Calculated properties

With LAK, we obtain for Al$_{2}$SrPo$_{4}$ (space group I422) (remark: doubtful: it includes the strain energy of another functional's geometry) a heat of formation of -0.59 eV atom⁻¹.
With DFT (LDA), we obtain for Ga$_{4}$Ti$_{2}$Ca (space group I4/mmm) (remark: doubtful: the average over energy may be far from the value at the Fermi level itself, and can even change the other way) a DOS near E$_{F}$ (about ±0.2 eV) of 0.843 states/eV per atom.
With optB88-vdW, we obtain for CuCaGeSi$_{2}$ (space group I4mm) a heat of formation of -0.23 eV atom⁻¹.
With DFT (PBEsol), we obtain for Rh$_{3}$Y$_{2}$Si (space group R$\bar{3}$m) a heat of formation of -0.98 eV atom⁻¹.
Calculations on AuCuTlRbI$_{4}$ (space group C2) ([100] axis strained uniaxially by -0.5%) with DFT (r2SCAN) (remark: without LO-TO splitting) yield a highest optical phonon frequency at Γ of 240 cm^-1.
Calculations on strontiofluorite (strontium difluoride) (shear strain of +1.5% between the [001] and [110] directions) with TASK yield a computed band gap of 10.52 eV.
With WC, we obtain for RuV (space group Cmmm) a DOS near E$_{F}$ (about ±0.2 eV) of 1.516 states/eV per atom and an average v$_{F}$ of 2.748 10⁵ m/s.
Calculations on In$_{5}$P$_{2}$As$_{3}$ (space group Cm) with DFT (PBEsol) yield a lowest ω$_{opt}$(Γ) (< 0 if imaginary) of 47.60 cm^-1.
With MACE-MPA-0 (machine-learned potential), we obtain for δ-tungsten monocarbide (shear strain of +6.75% between the [0001] and [11$\bar{2}$0] directions) a lowest ω$_{opt}$(Γ) (< 0 if imaginary) of 540.4 cm^-1.
Calculations on wurtzite CdTe (space group P63mc) with optB88-vdW (remark: without LO-TO splitting) yield a highest optical phonon frequency at Γ of 138 cm^-1. In experiments on CdTe (F-43m), the highest zone-centre phonon is 141 cm⁻¹ (Raman scattering).
With DFT (r2SCAN), we obtain for Ga$_{2}$InBAs$_{3}$P (space group Cm) a lattice constant a of 13.00 Å, a unit-cell parameter b of 3.883 Å, a c-axis lattice parameter of 6.754 Å, a crystallographic density D$_{x}$ of 5.141 g/cm³, an average distance from each atom to its closest neighbor of 2.268 Å and a conventional unit-cell parameter β of 99.37 °.
With rVV10, we obtain for B$_{2}$ClBr$_{5}$ (space group Pm) a lowest ω$_{opt}$(Γ) (< 0 if imaginary) of 32.48 cm^-1.